Simulation summary

PBE gives NiB (Pnma) an atomic volume of 8 Å³ per atom. Experimentally, NiB (Cmcm) has a volume of 8.02 Å³/atom (diffraction). PBE gives CuH4TeO6 (C2) an atomic volume of 11 Å³ per atom. PBE gives LaIn3 (P63/mmc) an atomic volume of 28 Å³ per atom. r²SCAN predicts that MnCrO3 (Ibca) has an atomic volume of 10 Å³ per atom. PBE predicts that Lu2AlO4Br (Cmcm) has an atomic volume of 14 Å³ per atom. HSE06 predicts that K3As (P6/mmm) has an atomic volume of 50 Å³ per atom. When K3As (P63/mmc) is measured, the volume is 36.99 Å³/atom (diffraction). PBE predicts that FeF4 (R-3) has an atomic volume of 14 Å³ per atom. r²SCAN predicts that Cu2SnS4 (R-3m) has an atomic volume of 19 Å³ per atom. r2SCAN+U gives Fe5CrO8 (C2/m) an atomic volume of 11 Å³ per atom. r²SCAN gives YNpN2 (P4/nmm) an atomic volume of 15 Å³ per atom. r2SCAN+U gives NbV3O6 (P21) an atomic volume of 11 Å³ per atom. optB86b-vdW gives BiCdO2Br (I4mm) an atomic volume of 19 Å³ per atom. r2SCAN+rVV10 gives Sc2O(OH)2Br2·H2O (P-1) an atomic volume of 14 Å³ per atom. r²SCAN predicts that Mn3O2(SO4)2 (P-1) has an atomic volume of 12 Å³ per atom. PBE gives Ta3Ir5 (Cmmm) an atomic volume of 16 Å³ per atom. r²SCAN predicts that Rh2O3 (Ia-3) has an atomic volume of 11 Å³ per atom.